First-principles data

DFT-r2SCAN run on Y2Mg2In [Cmmm] finished: spontaneous magnetization = 0.14 T, P(EF) = 9 %
DFT-r2SCAN run on KScH2As2O8 [C2/c, #15] finished: average QTAIM charge of K = 0.89 e, average QTAIM charge of Sc = 2.20 e, average QTAIM charge of H = 0.64 e, average QTAIM charge of As = 2.86 e, average QTAIM charge of O = -1.26 e
DFT-r2SCAN run on ScPdCuIn [F-43m, #216] finished: DOS at the Fermi level = 0.51 per eV per atom
DFT-r2SCAN run on MnZnGa [Cmcm, #63] finished: magnitude of e²qQ/h at the Zn site = 2.84 MHz, highest ν_NQR(Zn) = 0.843 MHz, Ga-site Vzz = 1.03 ×10²¹ V/m², asymmetry parameter of the electric field gradient at Ga = 0.16, magnitude of e²qQ/h at the Ga site = 4.26 MHz, highest ν_NQR(Ga) = 2.14 MHz
DFT-r2SCAN run on K2ErIO6 [R-3m] finished: me* (DOS) = 0.83 m_0, effective density of states in the conduction band at 300 K = 1.9e+19 per cm³, spacing of the two lowest CBs = 0.98 eV, effective mass (holes) = 5.0 m_0, mdh* = 4.7 m_0, valence band effective density of states Nv at 300 K = 2.6e+20 per cm³
DFT-r2SCAN run on Na3LuSi2O7 [P6_3/m, #176] finished: effective mass of conduction electrons within the a–b plane = 0.52 m_0, me* along c = 0.51 m_0
DFT-r2SCAN run on HfZr2Ni4Sb4 [I-42m, #121] finished: E_f = -0.71 eV atom⁻¹
DFT-r2SCAN run on Ca4Cu3Ag [Pmm2, #25] finished: plasma frequency = 4.70 eV, Fermi-surface rms average of vF = 6.19 ×10⁵ m/s, product of resistivity and mean free path = 15.0 ×10⁻¹⁶ Ω m², smallest intraband plasma frequency = 3.71 eV, maximum Drude plasma frequency = 5.74 eV, resistivity scaling figure of merit ρλ for the best axis = 10.4 ×10⁻¹⁶ Ω m²
r2SCAN+rVV10 shifted to the HSE06 gap run on NaPaI4 [C2/m, #12] finished: n∞ = 2.34, optical permittivity ε_opt = 5.47, index of refraction n for 589 nm light = 2.48, Δn (long-wavelength limit) = 0.569, Δn at 589 nm = 0.716, direct absorption edge (α = 1 μm⁻¹) = 1.08 eV
r2SCAN+U run on Fe2V4O13 [P2_1/c, #14] finished: me* (DOS) = 10 m_0, effective density of states in the conduction band at 300 K = 8.1e+20 per cm³, spacing of the two lowest conduction bands in the spin channel of the CBM = 0.00 eV, effective mass (holes) = 11 m_0, mdh* = 9.1 m_0, valence band effective density of states Nv at 300 K = 6.9e+20 per cm³
DFT-r2SCAN run on Mg2Ni3Ga2 [R-3m, #166] finished: E_f = -0.25 eV atom⁻¹
DFT-r2SCAN run on FeRh4Pt5 [Pmmm, #47] finished: worst-axis resistivity scaling figure of merit ρ0 × λ = 13.7 ×10⁻¹⁶ Ω m², spin polarization of the current = -1 %
DFT-r2SCAN run on La6Ni2Al [Immm, #71] finished: real permittivity ε′ at 633 nm = -6.3, absorptive part ε2 of the complex permittivity for 633 nm light = 21
DFT-r2SCAN run on BeO [Pm-3n] finished: volume = 8.3 Å^3/atom; vs measured: BeO (P63mc): volume = 6.90 Å³/atom (diffraction)
DFT-r2SCAN run on Sc6SbTe2 [Pnma, #62] finished: spontaneous magnetization = 0.031 T, P(EF) = 19 %
DFT-r2SCAN run on Ca2Rh5InGe2 [P4/mbm, #127] finished: NN Rh–Ge separation = 2.44 Å, NN Rh–In separation = 2.81 Å, NN Ca–Ge separation = 2.83 Å
DFT-r2SCAN run on KAgTeF6 [P3] finished: E_f = -2.21 eV atom⁻¹
DFT-r2SCAN run on PbHg2CdF8 [I-4m2] finished: m* of holes parallel to the (001) plane = 2.4 m_0
r2SCAN+rVV10 run on VO(S2O7)(SO4) [P-1, #2] finished: elastic constant C11 = 137 GPa, elastic constant C12 = 6.1 GPa, elastic constant C13 = 23.3 GPa, elastic constant C22 = 30.8 GPa, elastic constant C23 = -1.4 GPa, elastic constant C33 = 36.2 GPa
DFT-r2SCAN run on La3Fe2P2N3 [I4/mmm, #139] finished: elastic constant C11 = 273 GPa, elastic constant C12 = 103 GPa, elastic constant C13 = 85.5 GPa, elastic constant C33 = 320 GPa, elastic constant C44 = 88.1 GPa, elastic constant C66 = 108 GPa
r2SCAN+U run on FeVAsO6 [P4_2nm, #102] finished: average QTAIM charge of Fe = 1.98 e, average QTAIM charge of V = 2.25 e, average QTAIM charge of As = 2.90 e, average QTAIM charge of O = -1.19 e
DFT-r2SCAN run on Y2Ni4AuGe3 [P-4m2, #115] finished: shear modulus G = 32.9 GPa, modulus of elasticity = 91.3 GPa, Poisson's ratio = 0.39, ρ_calc = 8.47 g/cc, incompressibility K = 132 GPa, A^U = 1.6
DFT-HSE06 run on Sr2MgAs2 [Cmc2_1, #36] finished: calculated smallest direct gap = 1.89 eV, calculated E_gap with SO coupling = 1.78 eV
r2SCAN+U run on ZnNiTiO(PO4)2 [Pnma, #62] finished: volume = 11.7 Å^3/atom
DFT-r2SCAN run on Ca3Mg2Ag7 [R-3m, #166] finished: CIELAB lightness = 93, CIELAB red-green coordinate a* = -1, CIE b* = 5, metric chroma C*ab = 5
r2SCAN+U run on SrCaCuO2Cl2 [I4mm, #107] finished: E_f = -2.39 eV atom⁻¹
DFT-r2SCAN run on Mn2Pd8P [Immm, #71] finished: number of 3d electrons per manganese atom in filled states = 5.4, occupied Mn 3d band center relative to the Fermi level = -3.01 eV, number of 4d electrons per palladium atom in filled states = 9.3, occupied Pd 4d band center relative to the Fermi level = -2.88 eV, number of 3p electrons per phosphorus atom in filled states = 3.4, occupied P 3p band center relative to the Fermi level = -5.36 eV
DFT-r2SCAN run on Zr2PdZn [I4/mmm] finished: E_f = -0.39 eV atom⁻¹
DFT-r2SCAN run on La6NiAl2 [P-62m] finished: elastic constant C11 = 62.9 GPa, elastic constant C12 = 29.1 GPa, elastic constant C13 = 28.1 GPa, elastic constant C33 = 52.5 GPa, elastic constant C44 = 22.9 GPa
r2SCAN+rVV10 run on C15H13MnN2O4 [P-1, #2] finished: energy separation between the two highest valence bands = 0.00 eV
r2SCAN+rVV10 shifted to the HSE06 gap run on Rb3AuSe2 [R-3c, #167] finished: direct absorption edge (α = 1 μm⁻¹) = 3.61 eV, calculated onset energy in excess of the band gap Eg = 0.63 eV, direct absorption edge (α = 10 μm⁻¹) = 4.00 eV, α at 589 nm (direct transitions only) = 0.00 per μm, limiting efficiency of a 0.5-micrometre-thick solar cell based on the direct absorption spectrum = 1.2 %
r2SCAN+U+rVV10 run on LiPbCu2Cl6 [C2] finished: average Bader volume of Li = 3.7 Å^3, average Bader volume of Pb = 23.3 Å^3, average Bader volume of Cu = 14.3 Å^3, average Bader volume of Cl = 29.7 Å^3